At the r²SCAN level, Sr3Rh2O7 (I4/mmm) (remark: the magnetic order is undecided) shows a largest atomic moment of 0.58 μB, a magnetisation of 0.16 T, a size of the spin polarisation at Fermi level of 91 % and a lead of parallel spins over the best other order of 0.0 meV per magnetic atom. According to r²SCAN, Cu2NiO2 (C2/c) has a largest atomic moment of 1.47 μB, a magnetisation of 0.00 T and a lead of parallel spins over the best other order of -3 meV per magnetic atom. According to r²SCAN+rVV10, GdRuGa3 (Pm-3m) (remark: the magnetic order is undecided) has a largest atomic moment of 7.08 μB, a magnetisation of 0.31 T, a size of the spin polarisation at Fermi level of 5 % and a lead of parallel spins over the best other order of -11 meV per magnetic atom. According to r²SCAN, Yb4OF6 (P4_2/nmc) (remark: the magnetic order is undecided) has a largest atomic moment of 0.16 μB, a magnetisation of 0.00 T, a size of the spin polarisation at Fermi level of 0.00 % and a lead of parallel spins over the best other order of -2 meV per magnetic atom. According to r²SCAN+U, CsO3 (P2_1/c) (remark: the magnetic order is undecided) has a largest atomic moment of 0.29 μB, a magnetisation of 0.00 T and a lead of parallel spins over the best other order of 0.0 meV per magnetic atom. At the r²SCAN level, double perovskite Ca2MnReO6 (P21/c) shows a largest atomic moment of 3.86 μB, a magnetisation of 0.00 T and a lead of parallel spins over the best other order of -23 meV per magnetic atom. As measured, Ca2MnReO6 (P21/c) has an ordered moment of 4.35 μB (monoclinic double perovskite, for Mn, 2 K, neutron powder diffraction). According to r²SCAN, Ti2Mo (I4/mmm) (remark: the magnetic order is undecided) has a largest atomic moment of 0.36 μB, a magnetisation of 0.21 T, a size of the spin polarisation at Fermi level of 8 % and a lead of parallel spins over the best other order of 3 meV per magnetic atom. At the r²SCAN level, Zr3FeCo8 (P-4m2) shows a largest atomic moment of 3.10 μB, a magnetisation of 0.92 T, a size of the spin polarisation at Fermi level of 1 % and a lead of parallel spins over the best other order of 39 meV per magnetic atom. At the r²SCAN+U level, Sr2MnWO6 (P2_1/c) shows a largest atomic moment of 4.20 μB, a magnetisation of 0.00 T and a lead of parallel spins over the best other order of -9 meV per magnetic atom. As measured, it has an ordered moment of 4.54 μB (for Mn, 2.4 K, neutron powder diffraction). According to rev-vdW-DF2, Ba2CuO3 (Immm) has a largest atomic moment of 0.18 μB, a magnetisation of 0.00 T and a lead of parallel spins over the best other order of -7 meV per magnetic atom. According to r²SCAN, pyrochlore iridate Y2Ir2O7 has a largest atomic moment of 0.50 μB, a magnetisation of 0.18 T, a size of the spin polarisation at Fermi level of 88 % and a lead of parallel spins over the best other order of 7 meV per magnetic atom. According to r²SCAN, HfTa3C2 (P3m1) (remark: the magnetic order is undecided) has a largest atomic moment of 0.04 μB, a magnetisation of 0.04 T and a size of the spin polarisation at Fermi level of 13 %. According to r²SCAN, Mg2GaCr3S8 (R-3m) has a largest atomic moment of 2.78 μB, a magnetisation of 0.00 T and a lead of parallel spins over the best other order of -9 meV per magnetic atom. According to r²SCAN, Ti4WIr3 (Im-3m) (remark: the magnetic order is undecided) has a largest atomic moment of 0.13 μB, a magnetisation of 0.04 T, a size of the spin polarisation at Fermi level of 16 % and a lead of parallel spins over the best other order of 1 meV per magnetic atom. According to r²SCAN+U, KBaGdMo3O12 (C2) (remark: the magnetic order is undecided) has a largest atomic moment of 6.89 μB, a magnetisation of 0.00 T and a lead of parallel spins over the best other order of 0.0 meV per magnetic atom. At the r²SCAN level, wilkmanite (Ni3Se4) (C2/m) shows a largest atomic moment of 0.88 μB, a magnetisation of 0.04 T and a size of the spin polarisation at Fermi level of 41 %. At the r²SCAN level, BaNiO3 (Pm-3m) shows a largest atomic moment of 1.04 μB, a magnetisation of 0.28 T, a size of the spin polarisation at Fermi level of 74 % and a lead of parallel spins over the best other order of 42 meV per magnetic atom. At the r²SCAN+U level, BaNi2Sc8O15 (Cmc21) (remark: the magnetic order is undecided) shows a largest atomic moment of 1.68 μB, a magnetisation of 0.00 T and a lead of parallel spins over the best other order of -1 meV per magnetic atom. According to r²SCAN+U, rutile MnF2 (P42/mnm) has a largest atomic moment of 4.26 μB, a magnetisation of 0.00 T and a lead of parallel spins over the best other order of -18 meV per magnetic atom. Experiment gives it an ordered moment of 5.12 μB (for Mn, neutron powder diffraction). According to r²SCAN+U, NASICON-type V2(SO4)3 has a largest atomic moment of 1.57 μB, a magnetisation of 0.21 T and a lead of parallel spins over the best other order of 1 meV per magnetic atom. According to r²SCAN, Y2CH (P3m1) has a largest atomic moment of 0.07 μB, a magnetisation of 0.00 T, a size of the spin polarisation at Fermi level of 0.00 % and a lead of parallel spins over the best other order of -68 meV per magnetic atom. According to r²SCAN, FeCoP (Pnma) has a largest atomic moment of 2.15 μB, a magnetisation of 0.78 T and a lead of parallel spins over the best other order of 32 meV per magnetic atom. At the r²SCANh level, Na4CuO3 (Cc) (remark: the magnetic order is undecided) shows a largest atomic moment of 0.62 μB, a magnetisation of 0.10 T and a lead of parallel spins over the best other order of 0.0 meV per magnetic atom. At the r²SCAN level, Fe5Co6Al (P-3m1) shows a largest atomic moment of 3.09 μB, a magnetisation of 2.11 T, a size of the spin polarisation at Fermi level of 44 % and a lead of parallel spins over the best other order of 60 meV per magnetic atom.